Simulation summary

formula, space group, case, method, remark, result, measured
RbLaS2 (rubidium lanthanum sulfide), "R-3m, #166", "La_Rb[0], 28-atom supercell at -2% (0001) epitaxial strain", HSE06, -, calculated widest gap near the Fermi level 2.629 eV; calculated gap between filled and empty levels 0.251 eV; largest spin moment on one atom 0.288 μB, "RbLaS2 (R-3m): optical gap 3.84 eV (at room temperature, from photoluminescence excitation spectra, on an Eu-doped single crystal)"
ZnCdAsI, "R3m, #160", "Al_Zn, on 1 of 7 sublattice sites", PBEsol, doubtful, lattice constant c 21.32 Å, -
ZrHf3S2Se4Te2, -, 2D sheet, rev-vdW-DF2, doubtful, electron affinity 4.94 eV, -
CoCu, C2/m, "(100) surface, 16.5 Å film", PBE, -, work function 4.82 eV, -
ScInGaN3 (scandium indium gallium nitride), "P3m1, #156", "(11-20) surface, 9.5 Å thick film", PBE, -, ionization potential 4.47 eV, -
R8 germanium, -, "In_Ge (site 2 of 2), on 1 of 32 sublattice sites", rev-vdW-DF2, doubtful: it includes the strain energy of another functional's geometry, substitution energy 0.42 eV, -
BiAu2Pb6Ag6Sb, "Amm2, #38", -, PBEsol, -, density of states within about 0.4 eV of the Fermi level 0.372 states/eV per atom, -
intermetallic LaIrCd, "P-62m, #189", -, PBEsol, -, volume 22.2 Å³ per atom, -
TiSiC2, "P3m1, #156", "P_C (site 2 of 6), on 1 of 24 sublattice sites", r2SCAN, -, lattice constant a 3.197 Å; lattice constant c 16.19 Å; mean distance from the doped site to its 4 nearest neighbours 2.301 Å; change in volume per atom 2.157 %, -
CdZnO2 (cadmium zinc oxide), "R3m, #160", "(11-20) surface, 5.1 Å thick film", MACE-MPA-0 (machine-learned potential), -, surface energy 0.70 J/m², -
tetragonal Na3PS4, P-421c, -, PBE, -, mean electronic relative permittivity 4.079; long-wavelength refractive index (mean over directions) 2.019; birefringence (extraordinary less ordinary index) -0.010, -
silica, "I-4, #82", "(110) surface, 6.3 Å thick film", PBE0@PBE, -, ionization potential 9.94 eV, SiO2 (amorphous): ionisation energy 9.4 eV
Al8Se5S3, "P3m1, #156", "Sn_Al (site 5 of 8), on 1 of 24 sublattice sites", rev-vdW-DF2, doubtful, net spin moment of the cell 0.369 μB; largest spin moment on one atom 0.029 μB, -
InGaAlP3 (indium gallium aluminum phosphide), "Cm, #8", "v_Al[0], 36-atom cell, chemical potentials of the pure elements", PET-OMat-S+D3(BJ) (machine-learned potential), -, defect formation energy 4.75 eV, -
Cd3SSeTe, Imm2, -, HSE06@PBE, -, calculated band gap 1.13 eV, -
LaYNb2O8 (lanthanum yttrium niobium oxide), "C2, #5", "Mo_Nb (site 2 of 2), on 1 of 4 sublattice sites", PBEsol, doubtful, largest spin moment on one atom 0.715 μB, -
WTaS2Se2, "P3m1, #156", "P_S (next to 3 Ta), 25% P doping", LDA, -, density of states within about 0.4 eV of the Fermi level 0.360 states/eV per atom, -
lanthanum lutetium oxide, "P21/m, #11", -, r2SCAN, doubtful: it includes the strain energy of another functional's geometry, energy of formation -3.76 eV per atom, -
CoNiSi4 (cobalt nickel silicide), "R-3m, #166", "(11-20) surface, 3.8 Å thick film", r2SCAN, -, mean distance to the nearest neighbour 2.275 Å; distance between the film's outermost nuclei 2.075 Å; shortest distance between two atoms 2.262 Å, -
intermetallic AuAg3, "R-3m, #166", "(11-20) surface, 4.4 Å thick film", PBE, -, surface energy 0.90 J/m², -
intermetallic Mn4Cu, "R-3m, #166", -, PBE, -, density of states within about 0.2 eV of the Fermi level 1.060 states/eV per atom, -
YSc4N5 (yttrium scandium nitride), "I4/m, #87", -, PET-MAD-S 1.6 (machine-learned potential), -, energy of formation -2.14 eV per atom, -
chalcopyrite AgGaSe2, I-42d, "Sb substituting for Se, 25% Sb", revTPSS, "doubtful: the moment doesn't fit the electron count, so bands are partly filled on this k-mesh", calculated widest gap near the Fermi level 0.231 eV; calculated gap between filled and empty levels 0.000 eV, "undoped AgGaSe2 (I-42d): band gap 1.81 eV (298 K, direct)"
In2AsO5, "P-1, #2", -, PBE, -, density 5.732 g/cm³; mean distance to the nearest neighbour 1.888 Å; lattice constant a 5.410 Å; lattice constant b 6.584 Å; lattice constant c 7.098 Å; mean distance from As to its 4 nearest neighbours 1.715 Å, -